Ir2In2B in Immm, at 4.5 GPa
functional: r²SCAN
cell volume per atom: 16 A^3/atom

trigonal HfPt2Se5Te in P3m1, -0.8% biaxial strain in the (0001) plane
functional: r²SCAN+D3(BJ)
cell volume per atom: 24 A^3/atom

tetragonal Ti4RhPd in P4/mmm, -3% biaxial strain in the (001) plane
functional: OFR2
cell volume per atom: 15 A^3/atom

tetragonal NbPdGe in I4mm
functional: PBEsol
cell volume per atom: 15 A^3/atom

orthorhombic Au3Cu5 in Cmmm
functional: r²SCAN
cell volume per atom: 14 A^3/atom

HfZrTiS6 in Cm
functional: rVV10
cell volume per atom: 22 A^3/atom

Ir5Ni in P4/mmm
functional: r²SCAN+SOC
cell volume per atom: 14 A^3/atom

rhombohedral K2ZnGeCl6 in R3
functional: r²SCAN+SOC
cell volume per atom: 32 A^3/atom

delta′-Ti2N in I4_1/amd, -2% biaxial strain in the (100) plane
functional: r²SCAN
cell volume per atom: 12 A^3/atom
lab value: unstrained Ti2N (I41/amd): volume = 12.58 Å³/atom (diffraction)

cubic BeHg3S4 in P-43m
functional: vdW-DF3-opt2
cell volume per atom: 23 A^3/atom

cubic Li6NO5I in F-43m
functional: r²SCAN+D3(BJ)-ATM
cell volume per atom: 11 A^3/atom

rhombohedral Pb2Bi2STe4 in R3m
functional: r²SCAN+rVV10
cell volume per atom: 34 A^3/atom

tetragonal MgCuZnCdSe4 in I-4
functional: GAM
cell volume per atom: 27 A^3/atom

monoclinic CaP2O6 in C2/m
functional: LDA
cell volume per atom: 13 A^3/atom
lab value: CaP2O6 (Cc): volume = 13.07 Å³/atom (296 K, diffraction)

hexagonal VSn in P6/mmm
functional: r²SCAN
cell volume per atom: 20 A^3/atom

Sr2LaTaO6 in C2/m
functional: PBEsol
cell volume per atom: 15 A^3/atom